Crystal & Space group & System & Theory & Remark & Result & measured \\
\hline
Ni$_3$Sb & Pm$\bar{3}$n, no. 223 & Bi$_{\mathrm{Sb}}$ center, 1 in 8 & r²SCAN & - & lattice parameter a 4.696 angstrom & - \\
Zr$_6$CI$_{12}$ & R$\bar{3}$, no. 148 & neutral V$_{\mathrm{I}}$ center (2-fold site), 38-atom cell & r²SCAN & - & cell spin magnetic moment 1 μ_B; maximum spin magnetic moment on a single atom 0.234 μ_B & - \\
Pd$_3$Cu$_5$ & Cmmm, no. 65 & neutral O$_{\mathrm{i}}$ center, 32-atom cell & r²SCAN & - & max. displacement of host atoms 0.480 angstrom & - \\
ScCr$_2$AlS$_6$ & R3, no. 146 & neutral V$_{\mathrm{Cr}}$ center (site 2 of 2), 30-atom cell & TM & - & cell spin magnetic moment 12 μ_B; maximum spin magnetic moment on a single atom 2.875 μ_B & - \\
Li$_2$AgAsS$_4$(100) surface & I$\bar{4}$2m, no. 121 & 8.3 Å film & r2SCAN+rVV10 & - & calculated min. direct gap 1.126 eV & - \\
pyrite-type GeN$_2$ & - & O$_{\mathrm{N}}$ center, 1 in 16 & GW (G₀W₀@r2SCAN) & - & calculated largest energy gap near the Fermi level 1.927 eV; calculated energy gap between occupied and unoccupied states 1.927 eV & - \\
iridium(IV) fluoride & Fdd2, no. 43 & - & HSE & doubtful: it includes the strain energy of another functional's geometry & formation energy -1.49 eV/atom & - \\
cinnabar (HgS) & P3221 & Pb substituting for Hg, 1 in 12 & r2SCAN+rVV10 & - & lattice parameter a 4.154 angstrom; unit cell dimension c 9.668 angstrom; average nearest-neighbor distance at the 2-coordinate dopant site 2.864 angstrom; change in cell volume per atom 0.048 % & - \\
RhGa$_3$ & P4$_2$/mnm, no. 136 & - & GGA-PBEsol & - & cell volume per atom 17.1 Å^3/atom & RhGa3 (Cmc21): volume = 15.56 Å³/atom (diffraction) \\
La2AuZnSi2 & P-6m2 & neutral Si vacancy (next to 3 Zn), 24-atom cell & GGA-PBEsol & - & DOS within ~0.4 eV of E$_F$ 0.768 states/eV per atom & - \\
Ba$_2$PdAg$_3$Sb$_4$ & P$\bar{4}$m2, no. 115 & neutral H$_{\mathrm{i}}$ center, 30-atom cell, from the pure elements & r2SCAN+SOC & doubtful: it includes the strain energy of another functional's geometry & formation energy 0.30 eV & - \\
La$_2$PtNi$_4$Sb$_3$ & C222, no. 21 & - & r²SCAN & - & lattice parameter a 6.188 angstrom; unit cell dimension b 6.191 angstrom; unit cell dimension c 10.15 angstrom & - \\
samarium oxysulfide & P$\bar{3}$m1, no. 164 & - & TM & - & DOS within ~0.2 eV of E$_F$ 1.101 states/eV per atom; degree of spin polarisation around E$_F$ 100 %; maximum spin magnetic moment on a single atom 4.938 μ_B & - \\
BaGaSnSb$_3$ & P2$_1$/m, no. 11 & - & GGA-PBEsol & - & Debye temperature Θ$_D$ from the average sound velocity 165.5 K & - \\
SrAgBi & F-43m & (110) surface, 10.0 Å film & HSE & - & E$_{vac}$ − E$_{CBM}$ 3.30 eV & - \\
NiBi$_2$F$_8$ & - & Hf$_{\mathrm{Bi}}$ center in a sheet, 1 in 6 & LDA+U & not the ground state & workfunction 4.55 eV & - \\
MnFe$_4$Co$_3$ & R$\bar{3}$m, no. 166 & - & r²SCAN & - & DOS within ~0.4 eV of E$_F$ 0.459 states/eV per atom; degree of spin polarisation around E$_F$ -28.32 %; maximum spin magnetic moment on a single atom 3.217 μ_B & - \\
HfZrMoZn & F-43m & (110) surface, 7.0 Å film & optB88-vdW & - & workfunction 4.50 eV & - \\
Ti$_2$GeN & R$\bar{3}$m, no. 166 & - & PET-OMat-S (machine-learned potential) & - & min. optical phonon freq. at Γ (imag. as negative) 103.5 cm-1 & - \\
Tl$_6$SBr$_4$ & P4/mnc, no. 128 & Pb$_{\mathrm{Tl}}$ center (site 1 of 2), 1 in 24 & HSE & doubtful & cell spin magnetic moment 1 μ_B & - \\
MgHgZn2Te4 & I-42m & - & GW (G₀W₀@r2SCAN) & - & calculated VBM–CBM gap 2.06 eV & - \\
Mg$_4$HfZrPb$_2$ & P4/mmm, no. 123 & - & HSE & - & cell volume per atom 21.8 Å^3/atom & - \\
TiAu$_8$ & I4/mmm, no. 139 & Cu$_{\mathrm{Au}}$ center (next to 11 Au and 1 Ti), 1 in 24 & LDA & - & DOS within ~0.4 eV of E$_F$ 0.682 states/eV per atom & - \\
MgPd$_5$Zn$_2$ & I4/mmm, no. 139 & neutral V$_{\mathrm{Pd}}$ center (13-fold site), 32-atom cell, from the pure elements & GGA-PBEsol & - & formation energy 1.60 eV & - \\